Computed values

LiCu2(BF4)F4 (space group P21/c) / r2SCAN+rVV10 / D_calc: 3.82 g cm⁻³ / E_coh: 4.41 eV/atom
Lu2S (space group P-3m1) / GGA-PBEsol / mean atomic volume: 22.6 A^3/atom
NaNi2Bi2 (space group P-3m1), without spin polarization / r²SCAN / mean atomic volume: 20.7 A^3/atom
Mg6Ga2Ge (space group P-62m) / r2SCAN, for the best-conducting or the mean polarisation / energy ħω_pl of the lowest plasma resonance (highest-conductivity or mean polarisation): 13.18 eV
TiCo3 (space group I4/mmm) / r²SCAN / formation energy per atom: -0.13 eV/atom
AlNbN2 (space group P63/mmc) / r2SCAN+rVV10 / calculated E_P at the smallest direct gap: 4.11 eV
ZnHfZrN3 (space group R3m) / r²SCAN / calculated energy gap: 0.00 eV
BiPO4 (space group I41/a) / G0W0 with spin-orbit coupling / calculated energy gap: 4.85 eV [lab value: BiPO4 (P21/c): band gap = 3.87 eV (powder, diffuse reflectance)]